Calculated properties

Task: estimate the optB88-vdW result for ScIn2AlN4 [P4mm] (remark: doubtful: it includes the strain energy of another functional's geometry).
Answer: heat of formation -0.86 eV per atom

Task: estimate the PBEsol result for MnFePtNi [Pmm2] (-0.5% biaxial strain in the (001) plane).
Answer: near-Fermi-level density of states (DOS, window half-width ≈ 0.4 eV) 0.987 states/eV per atom and largest single-site spin moment (m_max) 3.412 Bohr magnetons

Q: What does LDA give for Cd₄Hg₂SSe₅ [P3m1] (+0.5% [0001] uniaxial strain)?
A: The calculated band gap is 0.00 eV.

Task: estimate the PET-OMat-S (machine-learned potential) result for Sr₃Ni₂O₅ [Immm] ((100) in-plane biaxial strain of -2.4%).
Answer: average volume per atom 13.8 Å^3/atom

Q: What does RPBE give for PtRhCo₂ [R-3m] (remark: doubtful: it includes the strain energy of another functional's geometry)?
A: The heat of formation is 0.05 eV per atom.

Q: What does LDA give for GaB₃P₄ [Cm]?
A: The calculated direct band gap is 0.754 eV.

Task: estimate the LDA result for a 2D sheet of GeSb₂Se₂Te₂ (+2% in-plane uniaxial strain perpendicular to the shortest lattice vector, other dimensions fixed).
Answer: E_strain 2.442 meV atom⁻¹ and 2D uniaxial stress σ (positive in tension) 1.904 N/m

Task: estimate the HSE06 result for ordered Ge₀.₅Si₀.₅O₂ [Cmmm].
Answer: calculated direct band gap 4.686 eV

Q: What does PBE+D3(BJ) give for Sn₃S₂Se₄ [R3] (remark: doubtful)?
A: The one-third of the trace of the high-frequency dielectric tensor is 11.22 and the static refractive index n(0) averaged over directions is 3.349.

Q: What does PBEsol give for HfZrVN3 [P3m1] (remark: doubtful)?
A: The near-Fermi-level density of states (DOS, window half-width ≈ 0.4 eV) is 0.531 states/eV per atom.

Q: What does PET-OMat-S (machine-learned potential) give for Ti₂TaMoCo₈ [P3m1] (remark: without LO-TO splitting)?
A: The highest optical phonon frequency at Γ is 370 cm-1.

Task: estimate the MACE-MPA-0 (machine-learned potential) result for LaAgOTe [P3m1].
Answer: elastic modulus C11 66.98 GPa, elastic modulus C12 65.35 GPa, elastic modulus C13 30.14 GPa, elastic modulus C33 91.16 GPa and elastic modulus C44 -28.72 GPa

Task: estimate the rSCAN result for Si₃N₄ (silicon nitride) [P6₃/m] (15 GPa, relaxed from P63/m).
Answer: calculated direct band gap 5.426 eV
In experiments on Si3N4 (Fd-3m) at ambient pressure, the band gap is 4.85 eV (powder, soft X-ray emission and absorption).

Q: What does r²SCAN give for ordered SrPd₂AsSb₀.₅P₀.₅ [P4mm] ((100) in-plane biaxial strain of +0.8%)?
A: The near-Fermi-level density of states (DOS, window half-width ≈ 0.2 eV) is 0.415 states/eV per atom, the E_strain is 1.186 meV atom⁻¹ and the average in-plane stress (tensile positive) is 1.269 GPa.

Task: estimate the GFN1-xTB (tight binding) result for fluorite-type nickel disilicide (+2% [111] uniaxial strain, lateral dimensions fixed).
Answer: lowest zone-center optical phonon frequency (negative if imaginary) 149.9 cm-1

Q: What does PET-OMAD-S (machine-learned potential) give for Zn₃SSeTe [Imm2]?
A: The GH is 26.47 GPa, the Hill Young's modulus EH is 69.29 GPa, the polycrystalline Poisson's ratio ν (Hill average) is 0.309, the longitudinal sound speed in the polycrystalline material is 4.283 km s⁻¹, the S-wave velocity of the polycrystalline material is 2.251 km s⁻¹ and the Debye temperature from elastic constants is 263.4 K.